Calculated properties

formula, symmetry, case, functional, remark, result, experimental value
cesium magnesium zinc arsenide CsMgZn3As3, Pmm2, -, r2SCAN, -, D_calc 4.985 g/cm^3; ⟨d_NN⟩ 2.687 Å; cell length a 4.198 Å; unit-cell edge length b 4.281 Å; lattice parameter c 10.72 Å; mean Mg-site bond distance (CN = 9) 2.859 Å, -
Ti-Ir-Co compound TiIrCo4, F-43m, -1.2% uniaxial strain along [001], PBEsol, -, D_calc 11.28 g/cm^3; ⟨d_NN⟩ 2.433 Å; smallest first-neighbour distance of titanium 2.691 Å; d_max from Ti to its first coordination shell 2.833 Å; ⟨ε_⊥⟩ 0.400 %, -
F6NO2V, C2/m, -, r²SCAN+D3(BJ), -, D_calc 2.879 g/cm^3; ⟨d_NN⟩ 1.589 Å; conventional unit cell angle β 90.69 degrees, -
Au2C2N2OS, Pm, -, rev-vdW-DF2, -, D_calc 5.753 g/cm^3; ⟨d_NN⟩ 1.457 Å; cell length a 3.429 Å; unit-cell edge length b 6.368 Å; lattice parameter c 6.553 Å; conventional unit cell angle β 94.83 degrees, -
HgZn3S3Se, P3m1, -, PBEsol, -, D_calc 5.550 g/cm^3; ⟨d_NN⟩ 2.366 Å; cell length a 3.893 Å; lattice parameter c 13.04 Å; mean Hg-site bond distance (CN = 4) 2.573 Å, -
Sc-Ga compound Sc2Ga3, Immm, -, r2SCAN, -, D_calc 5.301 g/cm^3; ⟨d_NN⟩ 2.654 Å; cell length a 3.895 Å; unit-cell edge length b 5.709 Å; lattice parameter c 8.426 Å; Ga-site bond distance averaged over the first neighbor shell 2.793 Å, -
yttrium copper oxide Y2CuO4, I4/mmm, -, PBEsol, -, D_calc 6.001 g/cm^3; ⟨d_NN⟩ 2.091 Å; cell length a 3.823 Å; lattice parameter c 11.56 Å; mean Y-site bond distance (CN = 8) 2.409 Å, "a = 3.86, c = 11.72 Å (powder, X-ray diffraction)"
ZrAg6Al, P4/mmm, -, r2SCAN, -, D_calc 8.902 g/cm^3; ⟨d_NN⟩ 2.848 Å; cell length a 4.845 Å; lattice parameter c 6.082 Å; mean Ag-site bond distance (CN = 12) 2.985 Å, -
Zr-Mn-Cu compound Zr3Mn2Cu, Cmmm, -, r2SCAN, -, D_calc 7.531 g/cm^3; ⟨d_NN⟩ 2.723 Å; cell length a 4.571 Å; unit-cell edge length b 13.35 Å; lattice parameter c 3.231 Å; mean Mn-site bond distance (CN = 8) 2.759 Å, -
Cd4Se2STe, I-42m, -, r2SCAN, -, D_calc 5.398 g/cm^3; ⟨d_NN⟩ 2.620 Å; cell length a 6.186 Å; lattice parameter c 12.34 Å; mean Cd-site bond distance (CN = 4) 2.679 Å, -
O4SiW, Pmm2, Pmm2 order with 40% unlike pairs, r2SCAN, -, D_calc 7.789 g/cm^3; ⟨d_NN⟩ 1.830 Å; cell length a 6.475 Å; unit-cell edge length b 6.672 Å; lattice parameter c 5.447 Å, -
AlAs2Cu2Hf2Si, P-4m2, -, r2SCAN, -, D_calc 8.876 g/cm^3; ⟨d_NN⟩ 2.594 Å; cell length a 3.675 Å; lattice parameter c 9.545 Å; mean Al-site bond distance (CN = 8) 2.731 Å, -
TaNb3N4, Cm, -, r2SCAN, -, D_calc 9.859 g/cm^3; ⟨d_NN⟩ 2.217 Å; cell length a 10.70 Å; unit-cell edge length b 2.905 Å; lattice parameter c 5.808 Å; conventional unit cell angle β 105.8 degrees, -
magnesium yttrium selenide MgY2Se4, Fmm2, -, PBEsol, doubtful: a label or description may not fit the structure that was computed, D_calc 4.851 g/cm^3; ⟨d_NN⟩ 2.729 Å, -
Al2CoSn, P63/mmc, -, PBEsol, -, D_calc 6.088 g/cm^3; ⟨d_NN⟩ 2.427 Å; cell length a 4.422 Å; lattice parameter c 7.462 Å; mean Al-site bond distance (CN = 11) 2.787 Å, -
Sn5Pb3Si2, Imm2, -, r2SCAN, -, D_calc 6.270 g/cm^3; ⟨d_NN⟩ 2.752 Å; cell length a 4.519 Å; unit-cell edge length b 4.560 Å; lattice parameter c 32.68 Å; mean Pb-site bond distance (CN = 4) 2.877 Å, -
Pd2Ni3In3, P-62m, -, r2SCAN, -, D_calc 9.429 g/cm^3; ⟨d_NN⟩ 2.541 Å; cell length a 6.371 Å; lattice parameter c 3.675 Å; mean Ni-site bond distance (CN = 12) 2.884 Å, -
tin platinum selenide Sn3Pt2Se10, P-3m1, -, r²SCAN+D3(BJ), -, D_calc 7.079 g/cm^3; ⟨d_NN⟩ 2.631 Å; cell length a 3.785 Å; lattice parameter c 29.04 Å; mean Se-site bond distance (CN = 3) 2.632 Å, -
scandium niobium antimonide Sc2NbSb, P4/mmm, -, r2SCAN, -, D_calc 5.945 g/cm^3; ⟨d_NN⟩ 3.032 Å; cell length a 3.676 Å; lattice parameter c 6.294 Å; mean Sc-site bond distance (CN = 10) 3.061 Å, -
Co-Cu compound Co4Cu, I4/m, -, r2SCAN, -, D_calc 9.104 g/cm^3; ⟨d_NN⟩ 2.453 Å; cell length a 5.534 Å; lattice parameter c 3.564 Å; mean Co-site bond distance (CN = 12) 2.489 Å, -
ZrTa3CrN5, R3m, -, r2SCAN, -, D_calc 11.80 g/cm^3; ⟨d_NN⟩ 2.171 Å; cell length a 3.116 Å; lattice parameter c 37.96 Å; mean Ta-site bond distance (CN = 6) 2.192 Å, -
BiPS4Te2, P1, -, PBEsol, -, D_calc 4.743 g/cm^3; ⟨d_NN⟩ 2.310 Å; cell length a 4.256 Å; unit-cell edge length b 5.494 Å; lattice parameter c 9.585 Å; mean Bi-site bond distance (CN = 3) 2.719 Å, -
Ce-Ni-Pb compound CeNiPb, P6_3/mmc, -, PBEsol, -, D_calc 10.32 g/cm^3; ⟨d_NN⟩ 2.808 Å; cell length a 4.526 Å; lattice parameter c 7.365 Å; mean Pb-site bond distance (CN = 3) 2.613 Å, -
Hf3GeC2, P63/mmc, -, r2SCAN, -, D_calc 11.92 g/cm^3; ⟨d_NN⟩ 2.359 Å; cell length a 3.300 Å; lattice parameter c 18.68 Å; mean Ge-site bond distance (CN = 12) 3.075 Å, -